formula	symmetry	case	theory	volume [Å³ per atom]	observed
Sn2CuAu	No. 164	-	PBE	21.7	-
SnHfSi2O8	No. 119	-	PBEsol	10.8	-
MgSn2O5	Cmcm	-	rigid-ion Morse (force field)	13.0	-
Sn5Si7	No. 156	-	GFN1-xTB (tight binding)	26.1	-
KYAlTaO6	P4mm	-	PBE	12.0	-
SiO2	No. 64	+1% uniaxial strain along [010]	non-SCC DFTB (tight binding)	16.6	unstrained SiO2 (P3121): volume 12.56 Å³/atom (diffraction)
Nb3W	No. 123	+1.6% biaxial strain in the (100) plane	PET-OMat-S (machine-learned potential)	17.8	-
Bi2Hg	No. 69	-	MACE-MPA-0 (machine-learned potential)	31.7	-
Ni2PtFe	No. 10	-	PBEsol	12.0	-
FeIn2S4	Fd-3m	-	PBEsol	20.7	-
Sn3S5Se	P3m1	-3% uniaxial strain along [0001]	PBE+D3(BJ)	22.4	-
FeLiAsO4	No. 82	-	PBE	13.7	-
ordered K0.5Li0.5O4I	No. 166	at 5 GPa	PET-MAD-S 1.6 (machine-learned potential)	13.8	-
NaKGeF6	No. 216	-	PBE	15.8	-
NbW3S8	Pmm2	-	optB88-vdW	18.8	-
Pt3Ta2Se8	Pbam	-3% biaxial strain in the (001) plane	SevenNet-0+D3(BJ) (machine-learned potential)	20.3	-